First-principles data

Crystal & Symmetry & System & experiment & Method & Remark & Result \\
\hline
Sc$_4$In$_3$N$_7$ & Immm & Zn$_\text{In}$ defect (site 2 of 2), 1 in 6 & - & N12 & - & computed maximum gap around the Fermi energy 1.375 eV; computed ε(lowest unoccupied) − ε(highest occupied) 0.000 eV \\
Ti$_3$MoC$_4$(11$\bar{2}$0) & R$\bar{3}$m & 6.1 Å film & - & r²SCAN & - & surface formation energy 3.41 J/m2 \\
Ru$_2$Al$_3$Ga & C2 & - & - & GGA-PBEsol & doubtful: two programs disagree under PBEsol & RuAl$_2$–RuGa$_2$ mixing energy (Fddd endmembers as reference) -1.375 meV atom⁻¹ \\
CePt2RhB & P4/mmm & - & - & SevenNet-0 (machine-learned potential) & - & volume 16.3 Å³/atom \\
Ti$_5$MoN$_6$ & I4/mmm & - & - & r²SCAN & - & mass per unit volume 5.012 g/cm3; mean nearest-neighbor separation 2.035 Å; lattice constant a 5.768 Å; c 8.353 Å; average bond length from Mo to its 4 closest atoms 2.050 Å; average bond length from Ti to its 4 closest atoms 2.057 Å \\
Sr2LuBiO6 & P21/c & (010) surface, 8.9 Å film & - & GGA-PBEsol & - & ionization energy 5.61 eV \\
Ga$_2$PBi(110) & I$\bar{4}$2d & 4.2 Å film & - & WC & - & CBM depth below vacuum 3.65 eV \\
TaAu$_5$(10$\bar{1}$0) & P$\bar{6}$2m & 12.8 Å film & - & HSE12s & - & vacuum work function 5.19 eV \\
HfZr$_5$N$_6$ & P$\bar{6}$m2 & Zr$_\text{Hf}^{×}$ defect, 48-atom cell & - & GGA-PBEsol & - & N(E) within ~0.4 eV of E$_F$ 0.253 states/eV per atom \\
h-BN & - & two-dimensional crystal, 2 layers & BN (hexagonal (layered), P63/mmc): smallest direct gap 6.42 eV (film, 300 K, photocurrent excitation spectroscopy) & r²SCAN+rVV10 & - & computed smallest direct gap 5.399 eV \\
δ′-NbN & P63/mmc & H substituting for N, 1 in 18 & - & SOGGA & - & N(E) within ~0.4 eV of E$_F$ 0.304 states/eV per atom \\
MgNbCo$_2$ & P4/mmm & - & - & SevenNet-l3i5 (machine-learned potential) & - & ΔE$_f$ -0.06 eV/atom \\